First-principles data

AgAtCl5 [P-1]; r2SCAN+rVV10; mean atomic volume 33 A^3/atom
AuCo₂Ge₄ [R3̄m]; r²SCAN; mean atomic volume 15 A^3/atom
La2PdAu3Sn4 [P-4m2]; r²SCAN; mean atomic volume 24 A^3/atom
CuWO4 [P-1]; r²SCAN; mean atomic volume 14 A^3/atom
BiRh₆La₁₂ [Im3̄]; r²SCAN; mean atomic volume 30 A^3/atom
CdBiSb [C2/m]; r2SCAN+rVV10; mean atomic volume 29 A^3/atom
WLi₅Br₈ [Cmmm]; r2SCAN+U; mean atomic volume 24 A^3/atom
GaCu₅Pd₆ [Cmmm]; r²SCAN; mean atomic volume 13 A^3/atom
CoZr₂ [I4/mcm]; r²SCAN; mean atomic volume 19 A^3/atom; vs measured: volume 18.62 Å³/atom (diffraction)
Sc₆CuI₁₀ [P1̄]; r2SCAN+rVV10; mean atomic volume 32 A^3/atom
Tl₂KF₇ [Cmmm]; r²SCAN; mean atomic volume 16 A^3/atom
MnZrSi [P6̄2m]; r²SCAN; mean atomic volume 16 A^3/atom